HgCd₄Se₅ in P3m1, No. 156 was studied in r2SCAN+rVV10, where its density ρ equals 6.08 g cm⁻³, its formation energy with respect to competing phases equals 7 meV atom⁻¹ and its cohesive energy equals 2.58 eV atom⁻¹.

double perovskite BYNO was studied in HSE, where its calculated min. direct gap equals 4.50 eV. Experiment gives it a band gap of 3.8 eV (powder, diffuse reflectance).

LaTiTaO₆ in C2, No. 5 was studied in GGA-PBE, where its formation energy per atom equals -3.18 eV atom⁻¹.

strontium perchlorate (Sr(ClO₄)₂) in Fddd, No. 70 was studied in r²SCAN, where its calculated band gap E_g equals 6.52 eV.